Simulation summary

Y2TeO6 [P42/mnm] by r2SCAN, harmonic -> r2SCAN frequency of the lowest optical mode at Γ (negative values denote imaginary frequencies) 73 1/cm, highest optical phonon frequency at the Gamma point calculated with r2SCAN without LO/TO splitting 759 1/cm, minimum r2SCAN phonon frequency at cell-doubling zone-boundary points (negative if imaginary) -27 1/cm, r2SCAN most negative phonon frequency (0 if no imaginary modes) -27 1/cm, max. phonon freq. (r2SCAN) 759 1/cm
Nb4Pt4In3Ga [P-43m] by r2SCAN+rVV10, harmonic -> r2SCAN frequency of the lowest optical mode at Γ (negative values denote imaginary frequencies) 91 1/cm, highest optical phonon frequency at the Gamma point calculated with r2SCAN without LO/TO splitting 237 1/cm, minimum r2SCAN phonon frequency at cell-doubling zone-boundary points (negative if imaginary) 63 1/cm, r2SCAN most negative phonon frequency (0 if no imaginary modes) 0 1/cm, max. phonon freq. (r2SCAN) 239 1/cm, mode-averaged phonon frequency ω_avg from the r2SCAN meta-GGA 161 1/cm
Ba2N18Sr4W6Y3 [Immm, no. 71] by r2SCAN, harmonic -> r2SCAN frequency of the lowest optical mode at Γ (negative values denote imaginary frequencies) 68 1/cm, highest optical phonon frequency at the Gamma point calculated with r2SCAN without LO/TO splitting 850 1/cm, minimum r2SCAN phonon frequency at cell-doubling zone-boundary points (negative if imaginary) 35 1/cm, r2SCAN most negative phonon frequency (0 if no imaginary modes) 0 1/cm, max. phonon freq. (r2SCAN) 907 1/cm, mode-averaged phonon frequency ω_avg from the r2SCAN meta-GGA 329 1/cm
N9SrY2Zr6 [C2/m, no. 12], element: Sr by r2SCAN, harmonic -> r2SCAN frequency of the lowest optical mode at Γ (negative values denote imaginary frequencies) 127 1/cm, highest optical phonon frequency at the Gamma point calculated with r2SCAN without LO/TO splitting 536 1/cm, minimum r2SCAN phonon frequency at cell-doubling zone-boundary points (negative if imaginary) 86 1/cm, r2SCAN most negative phonon frequency (0 if no imaginary modes) 0 1/cm, max. phonon freq. (r2SCAN) 570 1/cm, mode-averaged phonon frequency ω_avg from the r2SCAN meta-GGA 321 1/cm
Ca5Pt3 [P63/mcm, no. 193] by r2SCAN, harmonic -> r2SCAN frequency of the lowest optical mode at Γ (negative values denote imaginary frequencies) -20 1/cm, highest optical phonon frequency at the Gamma point calculated with r2SCAN without LO/TO splitting 285 1/cm, minimum r2SCAN phonon frequency at cell-doubling zone-boundary points (negative if imaginary) -18 1/cm, r2SCAN most negative phonon frequency (0 if no imaginary modes) -20 1/cm, max. phonon freq. (r2SCAN) 285 1/cm
HgRh2S4 [Fd-3m, no. 227] by r2SCAN, harmonic -> r2SCAN frequency of the lowest optical mode at Γ (negative values denote imaginary frequencies) 60 1/cm, highest optical phonon frequency at the Gamma point calculated with r2SCAN without LO/TO splitting 399 1/cm, minimum r2SCAN phonon frequency at cell-doubling zone-boundary points (negative if imaginary) 47 1/cm, r2SCAN most negative phonon frequency (0 if no imaginary modes) 0 1/cm, max. phonon freq. (r2SCAN) 399 1/cm, mode-averaged phonon frequency ω_avg from the r2SCAN meta-GGA 240 1/cm
Rb2Co3Ga13 [Pmma] by r2SCAN+rVV10, harmonic -> r2SCAN frequency of the lowest optical mode at Γ (negative values denote imaginary frequencies) 8 1/cm, highest optical phonon frequency at the Gamma point calculated with r2SCAN without LO/TO splitting 356 1/cm, minimum r2SCAN phonon frequency at cell-doubling zone-boundary points (negative if imaginary) 7 1/cm, r2SCAN most negative phonon frequency (0 if no imaginary modes) 0 1/cm, max. phonon freq. (r2SCAN) 358 1/cm, mode-averaged phonon frequency ω_avg from the r2SCAN meta-GGA 149 1/cm
Be2CaN2 [P4/mbm, no. 127] by r2SCAN, harmonic -> r2SCAN frequency of the lowest optical mode at Γ (negative values denote imaginary frequencies) 75 1/cm, highest optical phonon frequency at the Gamma point calculated with r2SCAN without LO/TO splitting 1122 1/cm, minimum r2SCAN phonon frequency at cell-doubling zone-boundary points (negative if imaginary) 30 1/cm, r2SCAN most negative phonon frequency (0 if no imaginary modes) 0 1/cm, max. phonon freq. (r2SCAN) 1188 1/cm, mode-averaged phonon frequency ω_avg from the r2SCAN meta-GGA 530 1/cm
Ca4S5Sn [C2/m, no. 12] by r2SCAN, harmonic -> r2SCAN frequency of the lowest optical mode at Γ (negative values denote imaginary frequencies) 54 1/cm, highest optical phonon frequency at the Gamma point calculated with r2SCAN without LO/TO splitting 274 1/cm, minimum r2SCAN phonon frequency at cell-doubling zone-boundary points (negative if imaginary) 34 1/cm, r2SCAN most negative phonon frequency (0 if no imaginary modes) 0 1/cm, max. phonon freq. (r2SCAN) 331 1/cm, mode-averaged phonon frequency ω_avg from the r2SCAN meta-GGA 181 1/cm
GaSiZr [Cmcm, no. 63] by r2SCAN, harmonic -> r2SCAN frequency of the lowest optical mode at Γ (negative values denote imaginary frequencies) 40 1/cm, highest optical phonon frequency at the Gamma point calculated with r2SCAN without LO/TO splitting 398 1/cm, minimum r2SCAN phonon frequency at cell-doubling zone-boundary points (negative if imaginary) 21 1/cm, r2SCAN most negative phonon frequency (0 if no imaginary modes) 0 1/cm, max. phonon freq. (r2SCAN) 408 1/cm, mode-averaged phonon frequency ω_avg from the r2SCAN meta-GGA 205 1/cm
B2 GaIr by r2SCAN, harmonic -> r2SCAN frequency of the lowest optical mode at Γ (negative values denote imaginary frequencies) 176 1/cm, highest optical phonon frequency at the Gamma point calculated with r2SCAN without LO/TO splitting 176 1/cm, minimum r2SCAN phonon frequency at cell-doubling zone-boundary points (negative if imaginary) 80 1/cm, r2SCAN most negative phonon frequency (0 if no imaginary modes) 0 1/cm, max. phonon freq. (r2SCAN) 255 1/cm, mode-averaged phonon frequency ω_avg from the r2SCAN meta-GGA 149 1/cm
NaAgAl2F8 [Amm2] by r2SCAN, harmonic -> r2SCAN frequency of the lowest optical mode at Γ (negative values denote imaginary frequencies) 31 1/cm, highest optical phonon frequency at the Gamma point calculated with r2SCAN without LO/TO splitting 674 1/cm, minimum r2SCAN phonon frequency at cell-doubling zone-boundary points (negative if imaginary) 16 1/cm, r2SCAN most negative phonon frequency (0 if no imaginary modes) 0 1/cm, max. phonon freq. (r2SCAN) 735 1/cm, mode-averaged phonon frequency ω_avg from the r2SCAN meta-GGA 314 1/cm
Ni5Zr [P6/mmm, no. 191] by r2SCAN, harmonic -> r2SCAN frequency of the lowest optical mode at Γ (negative values denote imaginary frequencies) 55 1/cm, highest optical phonon frequency at the Gamma point calculated with r2SCAN without LO/TO splitting 379 1/cm, minimum r2SCAN phonon frequency at cell-doubling zone-boundary points (negative if imaginary) 56 1/cm, r2SCAN most negative phonon frequency (0 if no imaginary modes) 0 1/cm, max. phonon freq. (r2SCAN) 400 1/cm, mode-averaged phonon frequency ω_avg from the r2SCAN meta-GGA 197 1/cm
β-NaFeO2-type zinc germanium nitride, element: N by r2SCAN, harmonic -> r2SCAN frequency of the lowest optical mode at Γ (negative values denote imaginary frequencies) 131 1/cm, highest optical phonon frequency at the Gamma point calculated with r2SCAN without LO/TO splitting 785 1/cm, minimum r2SCAN phonon frequency at cell-doubling zone-boundary points (negative if imaginary) 97 1/cm, r2SCAN most negative phonon frequency (0 if no imaginary modes) 0 1/cm, max. phonon freq. (r2SCAN) 822 1/cm, mode-averaged phonon frequency ω_avg from the r2SCAN meta-GGA 415 1/cm [observed: highest zone-centre phonon 785.9 cm⁻¹ (single crystal, polarized micro-Raman)]
Ba3O4Zn [Pmm2, no. 25] by r2SCAN, harmonic -> r2SCAN frequency of the lowest optical mode at Γ (negative values denote imaginary frequencies) 63 1/cm, highest optical phonon frequency at the Gamma point calculated with r2SCAN without LO/TO splitting 450 1/cm, minimum r2SCAN phonon frequency at cell-doubling zone-boundary points (negative if imaginary) -77 1/cm, r2SCAN most negative phonon frequency (0 if no imaginary modes) -77 1/cm, max. phonon freq. (r2SCAN) 511 1/cm
Ag2BaGeS4 [I222, no. 23] by r2SCAN+rVV10, harmonic -> r2SCAN frequency of the lowest optical mode at Γ (negative values denote imaginary frequencies) 42 1/cm, highest optical phonon frequency at the Gamma point calculated with r2SCAN without LO/TO splitting 391 1/cm, minimum r2SCAN phonon frequency at cell-doubling zone-boundary points (negative if imaginary) 33 1/cm, r2SCAN most negative phonon frequency (0 if no imaginary modes) 0 1/cm, max. phonon freq. (r2SCAN) 410 1/cm, mode-averaged phonon frequency ω_avg from the r2SCAN meta-GGA 173 1/cm
In2Se2Sr [R-3m, no. 166] by r2SCAN+rVV10, harmonic -> r2SCAN frequency of the lowest optical mode at Γ (negative values denote imaginary frequencies) 59 1/cm, highest optical phonon frequency at the Gamma point calculated with r2SCAN without LO/TO splitting 160 1/cm, minimum r2SCAN phonon frequency at cell-doubling zone-boundary points (negative if imaginary) 37 1/cm, r2SCAN most negative phonon frequency (0 if no imaginary modes) 0 1/cm, max. phonon freq. (r2SCAN) 186 1/cm, mode-averaged phonon frequency ω_avg from the r2SCAN meta-GGA 95 1/cm
Ba2Nb2O7 [Cmc21] by r2SCAN+rVV10, harmonic -> r2SCAN frequency of the lowest optical mode at Γ (negative values denote imaginary frequencies) 37 1/cm, highest optical phonon frequency at the Gamma point calculated with r2SCAN without LO/TO splitting 870 1/cm, minimum r2SCAN phonon frequency at cell-doubling zone-boundary points (negative if imaginary) 22 1/cm, r2SCAN most negative phonon frequency (0 if no imaginary modes) 0 1/cm, max. phonon freq. (r2SCAN) 876 1/cm, mode-averaged phonon frequency ω_avg from the r2SCAN meta-GGA 324 1/cm
AlCuGeP4Si [I-4, no. 82] by r2SCAN, harmonic -> r2SCAN frequency of the lowest optical mode at Γ (negative values denote imaginary frequencies) 120 1/cm, highest optical phonon frequency at the Gamma point calculated with r2SCAN without LO/TO splitting 490 1/cm, minimum r2SCAN phonon frequency at cell-doubling zone-boundary points (negative if imaginary) 85 1/cm, r2SCAN most negative phonon frequency (0 if no imaginary modes) 0 1/cm, max. phonon freq. (r2SCAN) 503 1/cm, mode-averaged phonon frequency ω_avg from the r2SCAN meta-GGA 286 1/cm
Ni2PtV2 [Immm, no. 71] by r2SCAN, harmonic -> r2SCAN frequency of the lowest optical mode at Γ (negative values denote imaginary frequencies) 100 1/cm, highest optical phonon frequency at the Gamma point calculated with r2SCAN without LO/TO splitting 274 1/cm, minimum r2SCAN phonon frequency at cell-doubling zone-boundary points (negative if imaginary) 45 1/cm, r2SCAN most negative phonon frequency (0 if no imaginary modes) 0 1/cm, max. phonon freq. (r2SCAN) 293 1/cm, mode-averaged phonon frequency ω_avg from the r2SCAN meta-GGA 187 1/cm
LaNiZn [C2/m, no. 12] by r2SCAN, harmonic -> r2SCAN frequency of the lowest optical mode at Γ (negative values denote imaginary frequencies) 47 1/cm, highest optical phonon frequency at the Gamma point calculated with r2SCAN without LO/TO splitting 228 1/cm, minimum r2SCAN phonon frequency at cell-doubling zone-boundary points (negative if imaginary) 27 1/cm, r2SCAN most negative phonon frequency (0 if no imaginary modes) 0 1/cm, max. phonon freq. (r2SCAN) 229 1/cm, mode-averaged phonon frequency ω_avg from the r2SCAN meta-GGA 119 1/cm
LiP3SnTh [P-3m1, no. 164] by r2SCAN+rVV10, harmonic -> r2SCAN frequency of the lowest optical mode at Γ (negative values denote imaginary frequencies) 28 1/cm, highest optical phonon frequency at the Gamma point calculated with r2SCAN without LO/TO splitting 420 1/cm, minimum r2SCAN phonon frequency at cell-doubling zone-boundary points (negative if imaginary) 11 1/cm, r2SCAN most negative phonon frequency (0 if no imaginary modes) 0 1/cm, max. phonon freq. (r2SCAN) 436 1/cm, mode-averaged phonon frequency ω_avg from the r2SCAN meta-GGA 214 1/cm
C3Hf2In3O2Sc7Sr2 [P4mm, no. 99] by r2SCAN, harmonic -> r2SCAN frequency of the lowest optical mode at Γ (negative values denote imaginary frequencies) 49 1/cm, highest optical phonon frequency at the Gamma point calculated with r2SCAN without LO/TO splitting 597 1/cm, minimum r2SCAN phonon frequency at cell-doubling zone-boundary points (negative if imaginary) 19 1/cm, r2SCAN most negative phonon frequency (0 if no imaginary modes) 0 1/cm, max. phonon freq. (r2SCAN) 668 1/cm, mode-averaged phonon frequency ω_avg from the r2SCAN meta-GGA 238 1/cm
Al4Nb10Zn [P42/mnm, no. 136] by r2SCAN, harmonic -> r2SCAN frequency of the lowest optical mode at Γ (negative values denote imaginary frequencies) 99 1/cm, highest optical phonon frequency at the Gamma point calculated with r2SCAN without LO/TO splitting 363 1/cm, minimum r2SCAN phonon frequency at cell-doubling zone-boundary points (negative if imaginary) 56 1/cm, r2SCAN most negative phonon frequency (0 if no imaginary modes) 0 1/cm, max. phonon freq. (r2SCAN) 363 1/cm, mode-averaged phonon frequency ω_avg from the r2SCAN meta-GGA 202 1/cm